Simulation summary

Formula; Space group; Functional; Remark; Result; observed
LN-type ZnSnO3; -; DFT-PBEsol; doubtful; "mean electronic relative permittivity 4.901; long-wavelength refractive index (mean over directions) 2.214"; -
rock-salt CsCl; No. 225; DFT-PBEsol; -; "mean electronic relative permittivity 2.505; long-wavelength refractive index (mean over directions) 1.583; birefringence (extraordinary less ordinary index) 0.000"; "refractive index = 1.534 (B1, at 589 nm, high-temperature form); CsCl (Pm-3m): electronic permittivity = 2.62 (optical frequencies)"
Zn3GaAlN4; No. 9; r²SCAN+D3(BJ); -; "mean electronic relative permittivity 5.190; long-wavelength refractive index (mean over directions) 2.278"; -
Ga5AlP4As2; Pm; N12; -; "mean electronic relative permittivity 10.25; long-wavelength refractive index (mean over directions) 3.201"; -
InPS3Se; No. 1; DFT-PBEsol; -; "mean electronic relative permittivity 6.463; long-wavelength refractive index (mean over directions) 2.542"; -
vacancy-ordered double perovskite Rb2SnCl6; No. 225; DFT-PBEsol; -; "mean electronic relative permittivity 2.963; long-wavelength refractive index (mean over directions) 1.721; birefringence (extraordinary less ordinary index) 0.000"; refractive index = 1.665 (powder, at 589 nm, grain immersion in white light)
RbAlS2; C2/c; DFT-PBEsol; -; "mean electronic relative permittivity 3.561; onset of strong absorption (10 per μm) 4.344 eV; reflectance at 589 nm 13.10 %; refractive index at 589 nm 2.135; extinction coefficient at 589 nm 0.000; refractive index at 193 nm 2.505"; -
Cs2YbBr4; No. 139; DFT-PBEsol; -; "mean electronic relative permittivity 2.932; long-wavelength refractive index (mean over directions) 1.712; birefringence (extraordinary less ordinary index) -0.008"; -